Simulation summary

With PBE0, we obtain for Ga3AlIn2As6 (P1, triclinic) (constrained to the In2AlGa3P6 lattice) a calculated direct band gap of 2.570 eV.

Calculations on AlGa3InP5 (R3m, rhombohedral) (constrained to the InGa3AlAs5 lattice) with HSE yield a calculated bandgap energy of 1.35 eV.

With r²SCAN+D4, we obtain for Cd2RbBO3Cl2 (R32, rhombohedral) a CBM effective mass of 0.53 m0.

Calculations on NbLaCa2O6 (C2/m, monoclinic) with SG4 yield an ε_∞ (isotropic average) of 4.726 and a direction-averaged n(0) of 2.174.

Calculations on Ti2MoGa2 (C2/m) with r²SCAN yield a formation energy per atom of -0.34 eV atom⁻¹.

Calculations on Ag2Rh3Zn (P4/mmm) (on the lattice of Ag2Cu3Zn) with r²SCAN yield an electronic density of states near the Fermi level (within about 0.2 eV) of 1.086 states/eV per atom, a spin polarization near the Fermi level of -37.63 % and a largest local magnetic moment (spin contribution) of 0.800 Bohr magnetons.

Calculations on Cd4Se2STe (Cmmm, orthorhombic) with r²SCAN yield a formation energy per atom of -0.59 eV atom⁻¹.

Calculations on Sn2ZnBeAs4 (I-42m, tetragonal) with r²SCAN yield an a of 5.781 Å, a c of 11.36 Å, a calculated density of 5.349 g cm⁻³ and a mean nearest-neighbor separation of 2.388 Å.

Calculations on PbFe (P6/mmm, hexagonal) with r²SCAN (remark: without LO-TO splitting) yield a maximum zone-center phonon frequency (no LO-TO splitting) of 224 cm⁻¹.

Calculations on RuHfN (P4/nmm, tetragonal) with r²SCAN yield an electronic density of states near the Fermi level (within about 0.2 eV) of 0.581 states/eV per atom, an unscreened plasma energy averaged over polarisation directions of 4.276 eV, an in-plane Drude plasma frequency of 5.074 eV, a free-carrier plasma energy in the c direction of 1.835 eV, a direction-averaged ρλ of 11.78 10⁻¹⁶ Ω m² and a resistivity–mean free path product in the basal plane of 8.325 10⁻¹⁶ Ω m².

Calculations on TlMoOCl4 (C2, monoclinic) with vdW-DF-C09 yield an average volume per atom of 21.9 Å³/atom.

Calculations on Rh2YCa (P4/mmm, tetragonal) with r²SCAN yield an electron-phonon resistivity at 300 K of 3.9 uOhm cm.

Calculations on InZnZr2 (P4/mmm, tetragonal) with r²SCAN+rVV10 yield an average volume per atom of 19.9 Å³/atom.

Calculations on Cu2CaSiS4 (I-42m, tetragonal) (under uniaxial strain of +1.6% in the [100] direction, other dimensions fixed) with HSE yield a lowest q = 0 optical phonon frequency ν_opt (minus sign if imaginary) of 69.64 cm⁻¹.

With r²SCAN, we obtain for ZnAu3 (Pm-3m, cubic) an average volume per atom of 16.7 Å³/atom. As measured, ZnAu3 (Cmce) has a volume of 16.26 Å³/atom (diffraction).

Calculations on RhAl (P213) with r²SCAN yield a calculated density of 7.854 g cm⁻³, a mean nearest-neighbor separation of 2.503 Å, an a of 4.789 Å and a mean bond length between the Rh site and its 7 nearest neighbours of 2.566 Å. Experiment gives RhAl (Pm-3m) a density of 8.1 g/cm³ (X-ray).

Calculations on AgTi2Zr (P4/mmm, tetragonal) with DFT-LDA yield an electronic density of states near the Fermi level (within about 0.2 eV) of 0.851 states/eV per atom and a mean Fermi speed of 2.527 10⁵ m/s.

With AM05, we obtain for ringwoodite (magnesium orthosilicate) (-3.6% isotropic strain within the (001) plane) a static dielectric constant ε_0 of 7.6. In experiments on unstrained Mg2SiO4 (forsterite, Pnma), the static permittivity is 6.22 (298 K, at 1 MHz).

With mBEEF, we obtain for LuAl2Si2 (P-3m1) (+1.6% biaxial strain in the (0001) plane) an average volume per atom of 19.6 Å³/atom.

With DFT-LDA, we obtain for CdTe (P63/mmc) an electronic density of states near the Fermi level (within about 0.2 eV) of 0.277 states/eV per atom and a mean Fermi speed of 4.577 10⁵ m/s.

With r²SCAN, we obtain for β-gallium oxide (remark: without LO-TO splitting) a maximum zone-center phonon frequency (no LO-TO splitting) of 761 cm⁻¹. Measurements on it find a highest zone-centre phonon of 767 cm⁻¹ (at room temperature, by Raman scattering, on a single crystal).

With AM05, we obtain for Cs2RbAs (Fm-3m, cubic) a calculated bandgap energy of 0.27 eV.

With BLYP, we obtain for AlCuPtTi (F-43m, cubic) a formation energy per atom of -0.75 eV atom⁻¹.

With Stillinger-Weber (force field), we obtain for Cd2SSe (P-4m2, tetragonal) (+3% isotropic strain within the (110) plane) an energy relative to the unstrained structure of 14.60 meV per atom and a mean in-plane normal stress in the tension-positive convention of 2.866 GPa.